Calculations on orthorhombic Cl1 Sc1 Se1 (Pmmn, No. 59) with r2SCAN yield a calculated band gap of 1.8 eV. Calculations on orthorhombic N (elemental nitrogen) (Immm, No. 71) (at p = 1.5 GPa) with r2SCAN+D3(BJ) yield an electron effective mass of 1.60 electron masses. With r2SCAN, we obtain for tetragonal As2 Ba1 Cu2 (P4/nmm, No. 129) a density of 6.909 g/cm³, a mean distance to the nearest neighbour of 2.696 Å, a lattice constant a of 4.435 Å, a lattice constant c of 10.12 Å and a mean distance from the As site to its first shell of neighbours of 2.544 Å. With MACE-MPA-0+D3(BJ) (machine-learned potential), we obtain for rhombohedral Ag2 Al1 Ga1 O4 (R-3m, No. 166) a shear modulus (Hill average) of 60.94 GPa, a Young's modulus (Hill average) of 161.7 GPa, an elastic constant C11 of 252.5 GPa, an elastic constant C12 of 88.03 GPa, an elastic constant C13 of 72.12 GPa and an elastic constant C33 of 468.9 GPa. With r2SCAN, we obtain for cubic Fe1 K1 O3 (Pm-3m, No. 221) (at the lattice parameters of KOsO₃) a density of states within about 0.2 eV of the Fermi level of 0.355 states/eV per atom, a spin polarisation near the Fermi level of -53.17 %, a shear modulus (Hill average) of 78.57 GPa, a Young's modulus (Hill average) of 183.5 GPa, an elastic constant C11 of 191.4 GPa and an elastic constant C44 of 81.43 GPa. With PBEsol, we obtain for cotunnite-type PbBr2 (Pnma) a volume of 30 Å³ per atom. Measurements on it find a volume of 30.32 Å³/atom (diffraction). With OFR2, we obtain for hexagonal Co1 Ga2 Hf6 (P-62m, No. 189) a volume of 19 Å³ per atom. With GAM, we obtain for orthorhombic Co2 Fe2 Mn1 Pt1 (Cmmm, No. 65) (remark: doubtful: the cells may differ in a second way, such as a distortion that only some of them made, so their differences needn't come from the stated change) a density of states within about 0.2 eV of the Fermi level of 0.540 states/eV per atom, a spin polarisation near the Fermi level of -45.42 % and a largest spin moment on one atom of 3.647 μB. With PET-OMat-S (machine-learned potential), we obtain for MgCN2 (R-3m) (-1% uniaxial strain along [0001]) a volume of 11 Å³ per atom. With r2SCAN, we obtain for trigonal Si2 Tc3 Te6 (P-31c, No. 163) (at the lattice parameters of Mn₃Si₂Te₆) a mean distance to the nearest neighbour of 2.599 Å. Calculations on monoclinic Co1 Ni8 Pd4 (C2/m, No. 12) with PBEsol yield a volume of 12 Å³ per atom. With PBEsol+D3(BJ), we obtain for tetragonal Li₂BaSiO₄ (barium lithium orthosilicate) (I-42m, No. 121) (remark: doubtful) a hole mass (harmonic mean over directions) of 1.139 m_e. With r2SCAN, we obtain for tetragonal Ag1 Al1 Cu1 S4 Tl1 (I-4, No. 82) a volume of 22 Å³ per atom. Calculations on trigonal Au2 Cd1 La1 Zn2 (P-3m1, No. 164) (ε_[11-20] = +1.5%, uniaxial) with SevenNet-0 (machine-learned potential) yield a volume of 21 Å³ per atom. With WC, we obtain for Ta3Ir4Ag (P4/mmm) a density of states within about 0.2 eV of the Fermi level of 0.827 states/eV per atom. Calculations on trigonal La3 Lu2 O9 Y1 (P3m1, No. 156) ((10-10) plane strained biaxially by -3%) with HSE06+BSE yield a refractive index at 589 nm with excitons of 2.164. With r2SCAN+D3(BJ), we obtain for monoclinic C₁₈H₁₀S₂ (P2₁/c, No. 14) a calculated smallest direct gap of 2.469 eV. With PBEsol, we obtain for Mg4SSe2Te (Pmm2) (at 2 GPa) a volume of 26 Å³ per atom. Calculations on Pb2Cd2S3Te (R3m) with MS1 (remark: doubtful: it includes the strain energy of another functional's geometry) yield a formation energy of -0.4 eV per atom. With PBEsol, we obtain for orthorhombic Nb3 Pd4 Si4 (Immm, No. 71) a formation energy of -0.6 eV per atom. Calculations on trigonal Ag1 Li3 Lu4 S8 (P-3m1, No. 164) with optPBE-vdW yield a hole mass (harmonic mean over directions) of 0.455 m_e. With PET-MAD-S 1.6 (machine-learned potential), we obtain for Sn6S2PoTe3 (C2/m) (+1.5% uniaxial strain along [010]) a volume of 31 Å³ per atom. Calculations on orthorhombic Ca3 Cd1 O4 (Pmmm, No. 47) with DD-r2SCANH yield a calculated smallest direct gap of 5.083 eV. With SevenNet-0 (machine-learned potential), we obtain for orthorhombic C4 Si3 Ta1 (Amm2, No. 38) a bulk modulus of 186 GPa. With MACE-MPA-0 (machine-learned potential), we obtain for cubic Fe4 Pd1 Pt1 (F-43m, No. 216) (ε_[001] = +1%, uniaxial) an energy relative to the unstrained cell of 0.709 meV/atom and a uniaxial stress, positive in tension of 1.721 GPa. Calculations on K2AgAuSe2 (C2/m) with r2SCAN yield a hole mass (harmonic mean over directions) of 0.842 m_e, a shear modulus (Hill average) of 8.75 GPa, a Young's modulus (Hill average) of 22.52 GPa, a Poisson's ratio (Hill average) of 0.288 and a longitudinal speed of sound in a polycrystal of 2.401 km/s. Calculations on tetragonal Cu6 Ir1 Ni1 (P4/mmm, No. 123) with PET-OMat-S (machine-learned potential) yield a formation energy of 0.1 eV per atom. With vdW-DF, we obtain for tetragonal Hf1 Ta4 W5 (P4/mmm, No. 123) a density of states within about 0.2 eV of the Fermi level of 0.885 states/eV per atom. Calculations on URh5Al2 (I4/mmm) with r2SCAN yield a density of states within about 0.2 eV of the Fermi level of 0.731 states/eV per atom. Calculations on rhombohedral Li2 O6 Se1 Si1 (R3, No. 146) with PBE0+SOC yield a bulk modulus of 106 GPa. With r2SCAN, we obtain for triclinic Ge4 S1 Se1 Sn4 Te6 (P-1, No. 2) ((001) plane strained biaxially by +2.4%) a longest distance from S to its first shell of neighbours of 3.204 Å and a strain normal to the (001) plane of -1.162 %. Calculations on triclinic H1 K1 O3 S1 (P-1, No. 2) (at the lattice parameters of KHSeO₃) with r2SCAN yield a mean distance to the nearest neighbour of 1.548 Å and a mean distance from the S site to its 3 nearest neighbours of 1.552 Å.